Calculated properties

InPb (R-3m, no. 166) by DFT (PBE) -> elastic stiffness coefficient c13 29.32 GPa, elastic stiffness coefficient c33 55.33 GPa, elastic stiffness coefficient c44 7.47 GPa, ν_VRH 0.400, speed of sound (longitudinal, polycrystalline) 2.325 km/s, polycrystalline shear wave velocity 0.948 km/s
LuYSc2O6 (R32, no. 155) by HSE06 hybrid DFT -> calculated minimum direct band gap 5.192 eV
BaCr2Sb2S (P4/mmm, no. 123), using the BaTi2Sb2S cell parameters by DFT (PBEsol) -> calculated band gap E_g 0.00 eV
PbCdSe2 (Pmn21, no. 31) by rSCAN -> harmonic mean of the directional hole effective masses 0.553 m₀
BaPtGe (P213, no. 198) by DFT (PBE) -> cell volume per atom 27.2 Å^3/atom; vs measured: volume = 25.59 Å³/atom (diffraction)
InGaNAs (P3m1) by DFT (PBEsol) -> cell volume per atom 18.9 Å^3/atom
TaW4Ti3 (Cmmm, no. 65) by DFT (PBE) -> E_f 0.00 eV/atom
MgTi2O4 (Fd-3m), +2% biaxial strain in the (001) plane, other dimensions held by r2SCAN meta-GGA -> mean distance to the closest neighbouring atom 2.014 Å, distance from titanium to the closest atom in its first coordination shell 2.073 Å, maximum distance from Ti to its first-shell neighbors 2.084 Å
MoP (P-6m2, no. 187), -0.75% (0001) biaxial strain by DFT-LDA -> calculated band gap E_g 0.00 eV; vs measured: unstrained MoP (P-6m2): band gap = 0 eV (a metal, no gap)
CdMnCl4, sheet, +2.4% biaxial strain in its plane by MACE-MPA-0 (machine-learned potential) -> strain energy 6.307 meV/atom, average in-plane stress σ_2D (+ tensile, − compressive) 0.933 N/m
CaRu2ZrO6 (R32, no. 155), P = 10 GPa by r2SCAN meta-GGA -> calculated band gap E_g 0.00 eV
BaAl2HfO6 (P4/mmm, no. 123), P = 10 GPa by DFT (PBEsol) -> volume change -4.384 %
ZrGeSi (Fdd2) by DFT (PBE) -> E_f -0.54 eV/atom
PbSnO2Se (I4mm, no. 107), P = 9 GPa by DFT (PBE) -> DOS near E_F (about ±0.2 eV) 0.295 states/eV per atom
PtCo7Ge7Si (Cm, no. 8) by DFT (PBE) -> DOS near E_F (about ±0.4 eV) 0.588 states/eV per atom
RuNbO4 (P21/c, no. 14) by DFT (PBEsol) -> E_f -1.83 eV/atom